First-principles data

Calculations on cubic LaFeO3 (space group Pm-3m) with DFT (r2SCAN) yield an average DOS within approximately ±0.2 eV of the Fermi level of 0.297 states/eV per atom, a spin polarization around the Fermi energy of -34.13 % and a largest on-site spin moment of 3.614 μB. Experiment gives LaFeO3 (orthorhombic perovskite, Pnma) an ordered moment of 4.6 μB (for Fe).

With WC, we obtain for hexagonal ZrAuZn4 (space group P6/mmm) an average DOS within approximately ±0.2 eV of the Fermi level of 0.406 states/eV per atom.

With r2SCAN+rVV10, we obtain for SrCaRh2Zn (space group Imm2) an average DOS within approximately ±0.2 eV of the Fermi level of 0.455 states/eV per atom.

With DFT-PBEsol, we obtain for tetragonal YFe2Ga2C (space group P4/mmm) (+1.5% (001) biaxial strain) an average DOS within approximately ±0.2 eV of the Fermi level of 0.703 states/eV per atom, an E_strain of 7.535 meV/atom and an average in-plane stress (tensile positive) of 5.776 GPa.

With DFT-PBEsol, we obtain for orthorhombic HfSiC2 (space group Pmn2_1) an average DOS within approximately ±0.2 eV of the Fermi level of 0.169 states/eV per atom, a G_VRH of 147.8 GPa, a Young's modulus (Voigt–Reuss–Hill average) of 360.3 GPa, a ν_VRH of 0.218, a v_L (polycrystal) of 6.938 km s⁻¹ and a polycrystalline transverse sound velocity of 4.164 km s⁻¹.

With LDA (VWN), we obtain for cubic YbPdAu4 (space group F-43m) (remark: doubtful) an average DOS within approximately ±0.2 eV of the Fermi level of 1.840 states/eV per atom.

Calculations on orthorhombic SrAg2GaGe (space group Imm2) with optB88-vdW yield an average DOS within approximately ±0.2 eV of the Fermi level of 0.375 states/eV per atom.

With DFT (r2SCAN), we obtain for fluorite-type PtIn2 an average DOS within approximately ±0.2 eV of the Fermi level of 0.362 states/eV per atom and a Fermi-surface average of v_F of 11.94 10⁵ m/s.

With MS2, we obtain for TaVW2 (space group Imm2) (on the lattice of TaNbW2) an average DOS within approximately ±0.2 eV of the Fermi level of 0.861 states/eV per atom and a Fermi-surface average of v_F of 4.502 10⁵ m/s.

With mBEEF, we obtain for monoclinic ZrTe2S (space group P2_1/m) an average DOS within approximately ±0.2 eV of the Fermi level of 0.170 states/eV per atom.

Calculations on VPd2 (space group Cmcm) with DFT (r2SCAN) yield an average DOS within approximately ±0.2 eV of the Fermi level of 0.710 states/eV per atom, a spin polarization around the Fermi energy of -6.66 % and a largest on-site spin moment of 0.872 μB.

Calculations on orthorhombic Re2CoSn3 (space group Cmmm) with PBEsol+SOC yield an average DOS within approximately ±0.2 eV of the Fermi level of 0.841 states/eV per atom.

With DFT-PBEsol, we obtain for orthorhombic YZrAg2 (space group Amm2) an average DOS within approximately ±0.2 eV of the Fermi level of 1.127 states/eV per atom, a Fermi-surface average of v_F of 2.248 10⁵ m/s, a G_VRH of 18.58 GPa, a Young's modulus (Voigt–Reuss–Hill average) of 51.93 GPa, an orientationally averaged unscreened plasma frequency of 3.172 eV and a directionally averaged resistivity–mean free path product of 13.71 10⁻¹⁶ Ω m².

Calculations on tetragonal CoNiSi2 (space group P4mm) with hybrid DFT (HSE06) yield an average DOS within approximately ±0.2 eV of the Fermi level of 0.263 states/eV per atom and a Fermi-surface average of v_F of 5.914 10⁵ m/s.

With hybrid DFT (HSE06), we obtain for tetragonal SrNiSnGe2 (space group I4mm) an average DOS within approximately ±0.2 eV of the Fermi level of 0.301 states/eV per atom.

With r2SCAN+rVV10, we obtain for monoclinic HfVS2Se2 (space group C2/m) an average DOS within approximately ±0.2 eV of the Fermi level of 0.324 states/eV per atom, a spin polarization around the Fermi energy of 72.32 % and a largest on-site spin moment of 1.342 μB.

Calculations on cubic V7Rh (space group Im-3m) with hybrid DFT (HSE06) yield an average DOS within approximately ±0.2 eV of the Fermi level of 0.967 states/eV per atom.

Calculations on tetragonal HfTiZnCu (space group P4mm) with optB88-vdW yield an average DOS within approximately ±0.2 eV of the Fermi level of 0.434 states/eV per atom and a Fermi-surface average of v_F of 4.252 10⁵ m/s.

Calculations on orthorhombic TiMo2Sb (space group Ama2) with DFT (r2SCAN) yield an average DOS within approximately ±0.2 eV of the Fermi level of 0.518 states/eV per atom.

With optPBE-vdW, we obtain for tetragonal MgAg4Zn2Ga (space group P4/mmm) an average DOS within approximately ±0.2 eV of the Fermi level of 0.286 states/eV per atom.

Calculations on trigonal Cu2ZrP2 (space group P-3m1) with DFT (LDA) yield an average DOS within approximately ±0.2 eV of the Fermi level of 0.141 states/eV per atom.

With DFT-PBEsol, we obtain for cubic ZnLaYAl (space group F-43m) an average DOS within approximately ±0.2 eV of the Fermi level of 0.875 states/eV per atom, a Fermi-surface average of v_F of 2.759 10⁵ m/s, a G_VRH of 33.67 GPa, a Young's modulus (Voigt–Reuss–Hill average) of 84.78 GPa, a single-crystal elastic constant C11 of 83.65 GPa and a single-crystal elastic constant C12 of 46.12 GPa.

With SG4, we obtain for Ta4NiCo (space group I422) an average DOS within approximately ±0.2 eV of the Fermi level of 0.937 states/eV per atom.

With DFT (r2SCAN), we obtain for rhombohedral Sc2TiN2 (space group R-3m) (lattice fixed to that of Sc2ZrN2) an average DOS within approximately ±0.2 eV of the Fermi level of 0.486 states/eV per atom, an orientationally averaged unscreened plasma frequency of 2.404 eV, an in-plane Drude plasma frequency of 2.759 eV, an ω_p ∥ c of 1.455 eV, a directionally averaged resistivity–mean free path product of 29.18 10⁻¹⁶ Ω m² and a basal-plane ρλ of 21.71 10⁻¹⁶ Ω m².

Calculations on VW2CN2 (space group C2) (at 5 GPa) with DFT (r2SCAN) yield an average DOS within approximately ±0.2 eV of the Fermi level of 0.340 states/eV per atom.

Calculations on hexagonal Ti2Te (space group P6_3/mmc) with r2SCAN+rVV10 yield an average DOS within approximately ±0.2 eV of the Fermi level of 0.689 states/eV per atom.

With DFT (LDA), we obtain for tetragonal AgY2Sc (space group P4/mmm) (lattice fixed to that of MgY2Sc) an average DOS within approximately ±0.2 eV of the Fermi level of 1.699 states/eV per atom and a Fermi-surface average of v_F of 1.948 10⁵ m/s.

With DFT (LDA), we obtain for orthorhombic MgZrZnSn (space group Pmmm) an average DOS within approximately ±0.2 eV of the Fermi level of 0.379 states/eV per atom and a Fermi-surface average of v_F of 6.168 10⁵ m/s.

With optB86b-vdW, we obtain for trigonal Ti6O (space group P-31m) an average DOS within approximately ±0.2 eV of the Fermi level of 0.788 states/eV per atom.

Calculations on HfNb2Si2C5 (space group R3m) with r2SCAN-L yield an average DOS within approximately ±0.2 eV of the Fermi level of 0.371 states/eV per atom.

Calculations on MnP-type NiSi (space group Pnma) (+1.5% biaxial strain in the (001) plane) with BEEF-vdW yield an average DOS within approximately ±0.2 eV of the Fermi level of 0.283 states/eV per atom, an E_strain of 4.194 meV/atom and an average in-plane stress (tensile positive) of 3.773 GPa.

With DFT-PBEsol, we obtain for CaCu2As2 (space group P-3m1) an average DOS within approximately ±0.2 eV of the Fermi level of 0.553 states/eV per atom.